In experiments on Ti3C2Si (P63/mmc), the volume is 11.89 Å³/atom (diffraction). We ran DFT-r2SCAN on Ti3C2Si MAX phase and found that its volume per atom is 12.0 Å³ per atom.
In experiments on TiCu (P4/mmm), the volume is 14.08 Å³/atom (diffraction). When δ-TiCu is calculated with DFT-r2SCAN, the volume per atom is 14.0 Å³ per atom.